Computed values

Calculations on CsTlO2 (R3m) with PET-OMAD-S (machine-learned potential) yield an average volume per atom of 18.0 Å³/atom.

With r2SCAN+rVV10, we obtain for Cu2GaGe3 (P-4m2) an average volume per atom of 16.4 Å³/atom.

With PET-OMAD-S (machine-learned potential), we obtain for tetragonal magnesium silicide (Mg₂Si) (P4/nmm) an average volume per atom of 19.7 Å³/atom. Experimentally, Mg2Si (Fm-3m) has a volume of 21.22 Å³/atom (diffraction).

Calculations on NbB3 (R-3m) with HSE yield a bulk modulus B of 251 GPa.

With HSE, we obtain for rhombohedral MgPb₄Se₂Te₃ (R3m) a calculated lowest direct bandgap of 1.098 eV.

With SevenNet-0+D3(BJ) (machine-learned potential), we obtain for tetragonal CsF₆KLuNa (I4̄) a maximum zone-centre vibrational frequency of the computational cell of 486.6 1/cm.

With HSE06+D3(BJ), we obtain for rhombohedral cadmium gallium telluride (CdGa₂Te₄) (R3̄m) (using the MgGa₂Te₄ cell parameters) (remark: doubtful) a calculated lowest direct bandgap of 0.508 eV.

With HSE12s, we obtain for stannite CdCu₂GeSe₄ (-0.8% [100] uniaxial strain) a calculated lowest direct bandgap of 1.173 eV, an E_strained − E_unstrained of 0.208 meV atom⁻¹ and a σ_uniaxial (tensile > 0) of -0.343 GPa. Experimentally, unstrained CdCu2GeSe4 (α, stannite type, I-42m) has a band gap of 1.2 eV.

With SCAN+rVV10, we obtain for Ir4Cu3 (R3) (at 5 GPa) a N(E) within ~0.2 eV of EF of 0.876 states/eV per atom.

With HSE06+D3(BJ), we obtain for trigonal NbPtS₂Se₂ (P3̄m1) a bulk modulus B of 55 GPa.

Calculations on tetragonal calcium iridium aluminum silicide (CaIrAl₄Si₂) (P4/mmm) with r2SCAN+SOC yield a N(E) within ~0.2 eV of EF of 0.187 states/eV per atom.

Calculations on trigonal yttrium scandium indium nitride (YSc₃In₂N₆) (P3m1) with r²SCAN yield an effective mass of electrons of 0.40 m0.

With GGA-PBEsol, we obtain for Al2Ge2O7 (C2/m) a bulk modulus B of 170 GPa.

Calculations on trigonal gallium tin selenide (GaSnSe₃) (P3̄1m) (-0.75% biaxial strain parallel to (0001)) with PBEsol+D3 yield a N(E) within ~0.2 eV of EF of 0.072 states/eV per atom.

Calculations on rhombohedral scandium lithium oxide (ScLiO₂) (R3̄m) with HSE yield a calculated energy band gap of 5.21 eV.

With MS-B86bl, we obtain for cubic AlNbO₆PbSr (F4̄3m) (remark: doubtful) an effective mass of electrons of 1.11 m0.